Calculated properties

r2SCAN predicts that In4Sn4Bi3Sb (P-43m) has a volume of 33.4 Å³ per atom.

LDA predicts that Ca2PdAu (Fm-3m) has a volume of 20.8 Å³ per atom.

HSE06 predicts that Cu3BS4 (I-42m) has a volume of 15.9 Å³ per atom.

PET-OMat-S (machine-learned potential) gives MgNi3S4 (P-43m) a volume of 17.2 Å³ per atom.

r2SCAN+rVV10 predicts that Ti8Mo2CuNi (I4/mmm) has a volume of 15.3 Å³ per atom.

PBEsol gives ScZn2BiO6 (R3) a volume of 11.6 Å³ per atom.

HSE06 predicts that ordered AuGaS1.5Se0.5 (C2) has a volume of 22.1 Å³ per atom.

r2SCAN+SOC gives MgGaAl (Imma) a volume of 18.2 Å³ per atom.

HISS gives ordered Zr0.5Ti0.5Si2 (C2/m) a volume of 15.0 Å³ per atom.

HSE06 predicts that CrMoNi8 (P4/m) has a volume of 10.8 Å³ per atom.

AM05 predicts that ordered In0.5Al0.5P0.5Sb0.5 (Pmm2) (at 0.5 GPa) has a volume of 27.2 Å³ per atom.

MACE-MPA-0 (machine-learned potential) predicts that anti-CdI2-type Ta2C (+0.8% biaxial strain in the (11-20) plane) has a volume of 14.0 Å³ per atom. As measured, unstrained Ta2C (P-3m1) has a volume of 13.77 Å³/atom (293 K, diffraction).

r2SCAN gives Cu2Al (Fm-3m) a volume of 14.9 Å³ per atom.

PBEsol gives LiSr2NSe (P4/mmm) a volume of 21.1 Å³ per atom.

GFN1-xTB (tight binding) predicts that InAl3As4 (P3m1) has a volume of 22.8 Å³ per atom.

PET-OMAD-S (machine-learned potential) predicts that ordered InAs0.8Sb0.2 (R3m) has a volume of 29.5 Å³ per atom.